With HSE06 hybrid DFT, we obtain for Al4AsSb3 (space group P-4m2) (+2% uniaxial strain along [100]) a calculated minimum direct energy gap of 1.454 eV.

Calculations on La3CuSnSe7 (space group P63) with optB86b-vdW yield a calculated minimum direct energy gap of 1.341 eV.

With OFR2, we obtain for ZrO2 (space group C2/m) a calculated minimum direct energy gap of 4.507 eV. Measurements on ZrO2 (monoclinic, P21/c) find a smallest direct gap of 5.3 eV (electron energy loss spectroscopy).

Calculations on Cd3PbS4 (space group Cm) ((100) plane strained biaxially by +3%) with DFT-LDA yield a calculated minimum direct energy gap of 1.460 eV.

Calculations on CdSiP2 chalcopyrite (at p = 0.5 GPa) with evGW0@r2SCAN yield a calculated minimum direct energy gap of 1.922 eV. When CdSiP2 (I-42d) at ambient pressure is measured, the smallest direct gap is 2.71 eV (300 K, reflectance spectra).

With HSE12, we obtain for InLaSe2 (space group P21/m) a calculated minimum direct energy gap of 2.015 eV.

Calculations on TeO2 (space group Fdd2) (at 5 GPa) with rMS-RPBEl yield a calculated minimum direct energy gap of 4.061 eV. Measurements on TeO2 (alpha-TeO2 (paratellurite), P41212) at ambient pressure find a smallest direct gap of 3.79 eV (powder, diffuse reflectance spectroscopy).

Calculations on orthorhombic YLaO3 (space group Pnma) with HSE06 hybrid DFT yield a calculated minimum direct energy gap of 6.324 eV.

Calculations on MgZnO2 (space group R-3m) with LAK yield a calculated minimum direct energy gap of 3.216 eV. When MgZnO2 (alloy, P63mc) is measured, the band gap is 4.5 eV (film).

Calculations on Bi2Se3 (space group R-3c) with LC-ωPBE yield a calculated minimum direct energy gap of 5.358 eV. Measurements on Bi2Se3 (trigonal layered, R-3m) find a band gap of 0.2 eV (optical measurement).

Calculations on half-Heusler NiZrGe (space group F-43m) ((001) plane strained biaxially by -1.5%) with DD-RSH-CAM yield a calculated minimum direct energy gap of 0.871 eV.

Calculations on PtHf2S5Se (space group P3m1) with TASK yield a calculated minimum direct energy gap of 1.883 eV.

Calculations on Sr2Zn2O2SeTe (space group P3m1) with WC yield a calculated minimum direct energy gap of 0.898 eV.

With PBE0+SOC, we obtain for TlMgRbF4 (space group I4mm) ((001) plane strained biaxially by -2.4%) a calculated minimum direct energy gap of 5.600 eV.

With HISS, we obtain for In4YP5 (space group I-4m2) a calculated minimum direct energy gap of 1.971 eV and a directional harmonic mean hole mass ⟨1/m_h*⟩⁻¹ of 0.416 m₀.

With r2SCAN meta-GGA, we obtain for Sr2RaSe3 (space group P-3m1) (+2% (11-20) biaxial strain, out-of-plane dimension fixed) a calculated minimum direct energy gap of 2.974 eV.